tetragonal Pb3NiBa in I4mm, cell parameters taken from BaPdPb3; PET-OMat-S (machine-learned potential); incompressibility 34 GPa
orthorhombic SbH3 in Ama2; DD-RSH-CAM; computed lowest direct band-gap energy E_dir 5.031 eV
FeNb2S6 in Cm, -1.6% uniaxial strain along [010]; rVV10 (remark: doubtful: two programs disagree under rVV10); hole eff. mass (directional harmonic avg.) 2.651 m_e
Mg2AgGaSeO3 in Cm; HSE; volume 15 Å³ per atom
monoclinic Ga2S3 in Cm; GGA-PBEsol; volume 23 Å³ per atom [experimental value: Ga2S3 (Cc): volume = 21.34 Å³/atom (294 K, diffraction)]
hexagonal AlZnY in P63/mmc, (0001) in-plane biaxial strain of -3.6%; GGA-PBEsol; volume 19 Å³ per atom
NbS3-I in P-1, +4.5% shear strain between [100] and [010]; HSE06+D3; average nearest-neighbor distance ⟨dNN⟩ 2.230 angstrom; shortest center-to-vertex distance in the Nb coordination polyhedron 2.432 angstrom; maximum distance from Nb to its first-shell neighbors 2.657 angstrom
rhombohedral B2Al5As4P3 in R3m; GGA-PBEsol; volume 19 Å³ per atom